Simulation summary

## S2Se5TeZr4 (space group P3m1, no. 156)
r2SCAN+D3(BJ) results
a: 3.776 Å
lattice constant c: 24.71 Å
D_calc: 5.180 g/cm3
mean nearest-neighbour (NN) spacing: 2.664 Å
d_min(Se–first shell): 2.658 Å
longest Se–X distance (X = first-shell neighbor): 2.704 Å

## Al2CoNi (space group I4/mmm, no. 139)
EAM (force field) results
C44: 68.30 GPa
ν_H: 0.392
aggregate compressional wave velocity V_P: 5.334 km/s
transverse elastic wave velocity in the polycrystal: 2.252 km/s
elastic-constant Debye temperature T_D: 320.9 K

## MnRh2S4 (space group Fd-3m)
DFT-PBEsol results
cell volume per atom: 16.9 Å³ per atom

## CaMgO10V4 (space group Amm2, no. 38)
Hartree-Fock results
total magnetic moment per atom: 0.25 μB/atom

## MnP-type TeZr, +1.5% shear, axes [010] and [001]
DFT (LDA) results
electronic density of states near the Fermi level (within about 0.2 eV): 0.438 states/eV per atom

## C15 Cr2Nb, under 1.5 GPa pressure
DFT (r2SCAN) results
cell volume per atom: 13.6 Å³ per atom
measured: Cr2Nb (Fd-3m) at ambient pressure: volume 14.13 Å³/atom (diffraction)

## Fe5Co2Ni (space group Cmm2), +2% uniaxial strain along [100]
DFT-PBEsol results
a: 2.866 Å
unit-cell parameter b: 3.892 Å
lattice constant c: 15.61 Å
D_calc: 8.693 g/cm3
mean nearest-neighbour (NN) spacing: 2.410 Å
d_min(Fe–first shell): 2.408 Å

## Ca3O4Sr (space group Pm-3m, no. 221)
DFT (r2SCAN) results
modulus of rigidity (Hill average): 74.60 GPa
VRH-averaged elastic modulus E: 182.4 GPa
C11: 218.6 GPa
C12: 55.26 GPa
C44: 70.22 GPa

## CsF5NiRb (space group Imm2, no. 44)
DFT (r2SCAN) results
remark: doubtful
m_e*: 7.93 m₀

## Pb2CrWO6 (space group Fm-3m), +1.6% uniaxial strain along [110], other dimensions held
CHGNet 0.3.0 (machine-learned potential) results
E(ε) − E(0): -2.534 meV atom⁻¹
stress along the uniaxial loading direction (positive for tension): 0.748 GPa

## Y2Mn3FeSi4 (space group P-4m2), +4.5% shear strain between [001] and [110]
DFT-PBEsol results
total magnetic moment per atom: 0.59 μB/atom

## Ba2Mo2O5P (space group P4/mmm, no. 123)
DFT (LDA) results
remark: doubtful: it includes the strain energy of another functional's geometry
heat of formation: -2.33 eV atom⁻¹

## Ga2STe2 (space group C2/m, no. 12), +3.6% shear, axes [001] and [010]
r2SCAN+D3(BJ) results
harmonic mean of the directional hole effective masses: 0.409 m₀
E(ε) − E(0): 1.062 meV atom⁻¹
shear stress: 0.304 GPa

## AgMn2S4Sn (space group I-4, no. 82)
DFT (LDA) results
remark: doubtful: it includes the strain energy of another functional's geometry
heat of formation: -0.35 eV atom⁻¹

## AsBa4S3 (space group Pm-3m, no. 221), +3.6% isotropic strain within the (111) plane
DFT (r2SCAN) results
remark: doubtful
E(ε) − E(0): 16.19 meV atom⁻¹

## C5H8N4O4 (space group Cc), at 4 GPa
MGGAC results
m_e*: 3.40 m₀